First-principles data

r²SCAN predicts that AgScO2 (P63/mmc) has a highest principal lattice thermal conductivity (LTC) at 300 K from an r2SCAN phonon BTE calculation of 34.96 W/(m·K).
r²SCAN predicts that LaGaTeO6 (P312) has a mean atomic volume of 13.4 Å³ per atom.
r²SCAN gives BaRuO4 (P21/c) a mean atomic volume of 17.2 Å³ per atom.
r²SCAN gives TaBe (Cmcm) a signed spin polarisation of the current (majority +, minority −) of 0.00 %, a lowest intraband plasma frequency over all polarization directions of 4.67 eV, a ħω_p (largest principal component) of 6.18 eV, a product of bulk resistivity and electron mean free path of 8.9 10⁻¹⁶ Ω m², a (ρλ)_min (best transport axis) of 6.3 10⁻¹⁶ Ω m² and a resistivity–mean free path product along the least favorable axis of 11.6 10⁻¹⁶ Ω m².
harmonic phonons in HSE06 (as a correction to r²SCAN's) gives Al2AsP (P-4m2) a vibrational zero-point energy (ZPE) with the HSE06 hybrid functional of 51.1 meV/atom and a phonon ω_max (HSE06) of 466 1/cm.
Meep, on r²SCAN predicts that WMo2NiB3 (Cmcm) (gap: HSE06) has a mask's best-focus shift between two pitches of 6.2 nm and a dense L/S contrast of the mask of 94.8 %.
r²SCAN gives Rb4RuO5 (C2) a shear modulus of 14 GPa and an elastic modulus (E) of 35 GPa.
PBEsol with the coupling to phonons predicts that Zr3ZnS (Cmcm) has a linear specific heat coefficient of 16.28 mJ/(mol K²).
rev-vdW-DF2 gives Pb2Pr4Cl3 (P-3m1) a density ρ of 6.55 g/cc, an energy above the lowest-energy combination of other phases of 144 meV/atom and a D(E_F) of 0.28 per eV per atom.
HSE06+D3 gives cristobalite-like germanium diselenide (I-42d) a calculated minimum direct energy gap of 2.69 eV, a density ρ of 5.00 g/cc and an energy above the lowest-energy combination of other phases of -36 meV/atom. Experiment gives GeSe2 (P21/c) a band gap of 2.5 eV (crystalline). Experiment gives GeSe2 (amorphous) a density of 4.22 g/cm³.
r²SCAN+rVV10 predicts that the (010) surface plane of Zn3WN4 (Pmn21) has a surface energy γ of 1.20 J/m².
HSE06 gives Ag2ZnSiTe3S (Cm) a magnetic moment of 0.00 Bohr magnetons per atom.
r²SCAN predicts that Fe3Co2 (R-3m) has an E_form of -0.16 eV atom⁻¹.
r²SCAN predicts that scheelite-type BaWO4 (I41/a) has a mean atomic volume of 16.8 Å³ per atom.
r²SCAN gives SnSiO4 (I-4) a magnetic moment of 0.00 Bohr magnetons per atom.
r²SCAN predicts that the (110) surface plane of Cu3Au-type VIr3 has a surface energy γ of 3.30 J/m².
r²SCAN predicts that MgBeSe2 (Pna21) has a calculated Kane energy E_P of the lowest direct interband transition of 4.41 eV.
r²SCAN+rVV10 gives Rb2Mg2Te3 (C2/c) an E_form of -1.18 eV atom⁻¹.
r²SCAN+rVV10 gives AlSiS (R-3m) a mean atomic volume of 21.4 Å³ per atom.
r²SCAN predicts that the (101) surface plane of Ta4GaSi (P4/mcc) has an electron work function of 3.99 eV.
DD-r²SCANH with spin-orbit coupling predicts that Tl2Ti4O9 (C2/m) has a calculated energy band gap of 4.45 eV.
r²SCAN predicts that Ca2Cu3 (Cmcm) has a mean atomic volume of 21.1 Å³ per atom.
r²SCAN+rVV10 predicts that Zn2In2S5 (P63mc) has a mean atomic volume of 21.8 Å³ per atom. When Zn2In2S5 (R3m) is measured, the volume is 22.00 Å³/atom (diffraction).
r²SCAN, with HSE06's ε∞ gives Mn2InMo3Se8 (R-3m) a static ε_r of 12.2.